Computed values

chalcopyrite CuAlS₂ (I4̄2d, no. 122) by r2SCAN-L → lattice constant a 5.301 Å, lattice constant c 10.459 Å; vs measured: a = 5.323, c = 10.44 Å (chalcopyrite, 298 K)
Ni₂ZrSn (Fm3̄m, no. 225) by revPBE → lattice constant a 6.351 Å; vs measured: a = 6.27 Å (MnCu2Al type (Heusler), X-ray powder diffraction)
YAlO₃ (Pnma, no. 62) by r2SCAN+rVV10 → lattice constant a 5.310 Å, b-axis lattice constant 7.362 Å, lattice constant c 5.171 Å; vs measured: a = 3.68 Å (perovskite, pseudocubic one-formula cell, on the paper's own axes)
Cs₂ZnSn₃Se₈ (P2₁2₁2₁, no. 19) by DFT-PBEsol → lattice constant a 7.772 Å, b-axis lattice constant 12.517 Å, lattice constant c 18.439 Å; vs measured: a = 7.815, b = 12.653, c = 18.375 Å (293 K, diffraction, on the paper's own axes)
LiCaAlF₆ (LiCAF) by B3LYP → lattice constant a 5.039 Å, lattice constant c 9.739 Å; vs measured: a = 5.007, c = 9.642 Å (diffraction)
α-SnSe (Pnma, no. 62) by DFT-PBEsol → lattice constant a 11.434 Å, b-axis lattice constant 4.153 Å, lattice constant c 4.361 Å; vs measured: a = 11.516, b = 4.151, c = 4.446 Å (295 K, powder XRD, on the paper's own axes)
LiEuPSe₄ (Ama2, no. 40) by DFT-HSE06 → lattice constant a 9.820 Å, b-axis lattice constant 9.973 Å, lattice constant c 7.599 Å; vs measured: a = 10.559, b = 10.415, c = 6.492 Å (crystal structure refinement, on the paper's own axes)
cotunnite-type ThS₂ by HSE06+D3 → lattice constant a 7.170 Å, b-axis lattice constant 4.213 Å, lattice constant c 8.520 Å; vs measured: a = 7.263, b = 4.267, c = 8.617 Å (diffraction, on the paper's own axes)
monoclinic Ag₃VO₄ by DFT-PBE → lattice constant a 10.482 Å, b-axis lattice constant 5.132 Å, lattice constant c 10.195 Å, β angle 116.38 degrees; vs measured: a = 10.188, b = 4.975, c = 10.201 Å (single crystal, 153 K, single-crystal X-ray diffraction, on the paper's own axes)
FeSi-type PtAl by PBE+D3 → lattice constant a 4.862 Å; vs measured: a = 4.855 Å (B20)
AlB2-type MgB₂ by revPBE → lattice constant a 3.092 Å, lattice constant c 3.550 Å; vs measured: a = 3.082, c = 3.522 Å (300 K, powder X-ray diffraction)
LaCuOSe (P4/nmm, no. 129) by rVV10 → lattice constant a 4.106 Å, lattice constant c 8.893 Å; vs measured: a = 4.066, c = 8.812 Å